Calculated properties

Task: estimate the PBEsol result for the (010) surface plane of HfTa2C3 in Immm (9.0 Å film).
Answer: work function 3.5 eV

Q: What does r²SCAN+rVV10 give for a nanosheet of Janus SnSSe (1 layer) (remark: doubtful: it includes the strain energy of another functional's geometry)?
A: The formation energy is -0.4 eV/atom.

Task: estimate the rev-vdW-DF2 result for TaMoO4 in Pm.
Answer: mean spacing of the layers 4.913 Å

Q: What does PBE give for CrMoN2 in P63/mmc (remark: doubtful)?
A: The density of states within about 0.2 eV of the Fermi level is 0.634 states/eV per atom, the shear modulus (Hill average) is 210.2 GPa, the Young's modulus (Hill average) is 524.8 GPa, the elastic constant C11 is 583.5 GPa, the elastic constant C12 is 192.5 GPa and the elastic constant C13 is 208.2 GPa.

Q: What does LDA give for the (10-10) surface of Pb2SnSeTe2 in P-3m1 (3.9 Å film)?
A: The work function is 4.4 eV.

Q: What does PBE give for the (11-20) surface plane of Cd2ZnS2Se in P3m1 (8.3 Å film)?
A: The electron affinity is 4.2 eV.

Q: What does PBEsol give for the (001) surface of Sc3Ga2N5 in C2/m (4.9 Å film) (remark: doubtful)?
A: The work function is 5.0 eV.

Task: estimate the PBEsol result for ScInAlBP4 in Cm.
Answer: density 3.693 g/cm³, mean distance to the nearest neighbour 2.209 Å, lattice constant a 13.15 Å, lattice constant b 3.618 Å, lattice constant c 6.285 Å and β of the conventional cell 104.8 °

Task: estimate the PBE result for the (11-20) surface plane of VCrMo2N4 in P-3m1 (4.2 Å film) (remark: doubtful).
Answer: computed band gap 0.0 eV

Q: What does PBE give for manganese incorporated on the vanadium sublattice (Mn_V) in Ti3V2Si3 in P63/mcm (1 in 8)?
A: The density of states within about 0.4 eV of the Fermi level is 0.679 states/eV per atom.

Q: What does HSE06@PBE give for the (010) surface plane of ordered Ge0.25Si0.75 in Pmc21 (13.4 Å film, hydrogen-capped)?
A: The ionization potential is 4.7 eV.

Q: What does r²SCAN give for a nanosheet of Mg2Sb2Se3S3 (remark: doubtful: it includes the strain energy of another functional's geometry)?
A: The energy of mixing from MgSbSe3 and MgSbS3 as such sheets is 1.701 meV/atom.

Task: estimate the LDA result for a sheet of Sb2SeTe2 in Cm (1 layer) (remark: doubtful).
Answer: ionization potential 5.4 eV

Q: What does HSE06@PBE give for the (110) surface plane of orthorhombic tridymite (SiO2) in C2221 (8.8 Å film)?
A: The computed smallest direct gap is 4.517 eV.
In the lab, bulk SiO2 (P42/mnm) shows an optical gap of 8.75 eV (single crystal, 290 K, optical absorption threshold).

Q: What does r²SCAN0 give for a nanosheet of CdCl2-type NiCl2 (1 layer)?
A: The computed band gap is 5.9 eV.
In experiments on bulk NiCl2 (R-3m), the band gap is 4.7 eV.

Q: What does r²SCAN+D3(BJ) give for As substituting for S (next to 1 Mo and 2 Ti) in TiMo2TaS8 in Pmm2 (1 in 32)?
A: The density of states within about 0.4 eV of the Fermi level is 0.454 states/eV per atom.

Q: What does RPBE give for the (100) surface plane of MnP-type NiSi in Pnma (10.2 Å film)?
A: The work function is 4.6 eV.
When NiSi (Pnma) is measured, the work function is 4.7 eV.

Task: estimate the r²SCAN+D4 result for BaThTe4 in C2/m (remark: doubtful: it includes the strain energy of another functional's geometry).
Answer: formation energy -1.5 eV/atom

Task: estimate the PBEsol result for Y6Tl2SiC in Fm-3m.
Answer: bulk modulus 66 GPa

Task: estimate the PBE result for the (100) surface plane of In2GaAs3 in Imm2 (4.2 Å film).
Answer: electron affinity 3.6 eV

Task: estimate the PBE result for a nanosheet of PdTa2S3TeSe2.
Answer: formation energy -0.7 eV/atom

Q: What does r²SCAN give for Sr2RuSnO6 in I4/m (remark: not the ground state; doubtful: it includes the strain energy of another functional's geometry)?
A: The formation energy is -2.2 eV/atom.

Task: estimate the PBEsol result for a neutral Mg vacancy (next to 8 Cu and 4 Mg) in Mg3Cu5 in C222 (32-atom cell).
Answer: mean outward shift of the defect site's first shell of neighbours -0.063 Å and largest shift of a host atom 0.371 Å

Q: What does PBE+D3(BJ) give for TeSe3O12 in P-1 (remark: doubtful: it includes the strain energy of another functional's geometry)?
A: The formation energy is -0.3 eV/atom.